Computed values

Q: What does r²SCAN give for calcite CaCO3 [R-3c] ((10-10) plane strained biaxially by +2.25%)?
A: The volume per atom is 12.6 Å³ per atom.
Experiment gives unstrained CaCO3 (R-3c) a volume of 12.25 Å³/atom (297 K, diffraction).

Q: What does SevenNet-0 (machine-learned potential) give for monoclinic IrSbP [P21/c] ((001) plane strained biaxially by -3%)?
A: The volume per atom is 18.8 Å³ per atom.

Task: estimate the r²SCAN+D3(BJ)-ATM result for trigonal SnGeSiO6 [P312].
Answer: volume per atom 9.5 Å³ per atom

Task: estimate the PET-OMAD-S+D3(BJ) (machine-learned potential) result for tetragonal Cs2SeI4 [I4/mmm] ((001) plane strained biaxially by -1.5%).
Answer: volume per atom 43.6 Å³ per atom

Task: estimate the TPSSh result for tetragonal CsRbH2I4 [I422].
Answer: volume per atom 43.3 Å³ per atom

Task: estimate the r²SCAN result for Li2HgBr4 [I-42m] (at 0.5 GPa).
Answer: volume per atom 28.2 Å³ per atom

Task: estimate the rVV10 result for monoclinic MoSSe [Cm].
Answer: volume per atom 19.9 Å³ per atom

Task: estimate the PET-OMat-S (machine-learned potential) result for Pd5In [Cmmm].
Answer: volume per atom 16.0 Å³ per atom

Task: estimate the WC result for rhombohedral HgGeO3 [R-3c].
Answer: volume per atom 10.9 Å³ per atom

Task: estimate the r²SCAN+rVV10 result for trigonal CsAgPbF6 [P312].
Answer: volume per atom 21.8 Å³ per atom

Q: What does vdW-DF3-opt2 give for rhombohedral perovskite LaAlO3?
A: The volume per atom is 11.0 Å³ per atom.
Measurements on it find a volume of 11.05 Å³/atom (diffraction).

Q: What does HSE give for tetragonal Cu8Ga [I4/mmm]?
A: The volume per atom is 12.3 Å³ per atom.

Task: estimate the GGA-PBEsol result for tetragonal VNb2CN2 [I4/mmm].
Answer: volume per atom 10.1 Å³ per atom

Task: estimate the r²SCAN result for LiCaScF6 [P3].
Answer: volume per atom 10.5 Å³ per atom

Task: estimate the mBEEF result for rock-salt SrSe ((001) plane strained biaxially by -2.4%).
Answer: volume per atom 30.2 Å³ per atom
Measurements on unstrained SrSe (Fm-3m) find a volume of 30.23 Å³/atom (diffraction).

Q: What does r²SCAN give for tetragonal BaLaO [P4/nmm]?
A: The volume per atom is 40.3 Å³ per atom.

Q: What does r²SCAN give for orthorhombic InSnF5 [Immm] ((001) plane strained biaxially by +0.75%)?
A: The volume per atom is 20.8 Å³ per atom.

Task: estimate the DFT-LDA result for 3R-WS2 [R3m] (at 3 GPa).
Answer: volume per atom 16.2 Å³ per atom
Experiment gives WS2 (R3m) at ambient pressure a volume of 17.74 Å³/atom (diffraction).

Q: What does r²SCAN+rVV10 give for rhombohedral PtNi [R-3m] ((11-20) plane strained biaxially by -1%)?
A: The volume per atom is 13.1 Å³ per atom.

Q: What does HSE give for monoclinic SrNbP2O8 [C2/m]?
A: The volume per atom is 13.8 Å³ per atom.

Q: What does GGA-PBEsol give for tetragonal ZnAl3 [I4/mmm]?
A: The volume per atom is 15.8 Å³ per atom.

Task: estimate the GAM result for orthorhombic Mg3Ni2Pd4Sb3 [Imm2].
Answer: volume per atom 16.7 Å³ per atom

Task: estimate the GGA-PBEsol result for SrCa3Cl8 [Pm-3m].
Answer: volume per atom 25.1 Å³ per atom

Task: estimate the PBEsol+D3(BJ) result for tetragonal MgCdS2 [P-4m2] ((001) plane strained biaxially by -2.4%).
Answer: volume per atom 23.0 Å³ per atom

Task: estimate the DFT-LDA result for Mg3GeC2N6 [C2/m].
Answer: volume per atom 11.2 Å³ per atom

Q: What does PET-OMat-S (machine-learned potential) give for AuIn2 [I4/mcm] (remark: doubtful: it relaxed to a cell whose proportions differ from the given one's by over 8%)?
A: The volume per atom is 23.6 Å³ per atom.
Experiment gives AuIn2 (Fm-3m) a volume of 22.91 Å³/atom (diffraction).

Q: What does r²SCAN give for orthorhombic Hf2TiSi6 [C222]?
A: The volume per atom is 15.4 Å³ per atom.

Task: estimate the r²SCAN result for InGa6P7 [I-4m2].
Answer: volume per atom 21.0 Å³ per atom

Q: What does r²SCAN give for FePtCu2 [P4mm]?
A: The volume per atom is 12.7 Å³ per atom.

Task: estimate the DFT-LDA result for Ta4AuC2As [P-6m2].
Answer: volume per atom 14.0 Å³ per atom

Task: estimate the DFT-LDA result for tetragonal MnGaAl2 [I4/mmm].
Answer: volume per atom 13.3 Å³ per atom

Task: estimate the r²SCAN result for InAl4SbAs4 [R3m].
Answer: volume per atom 25.2 Å³ per atom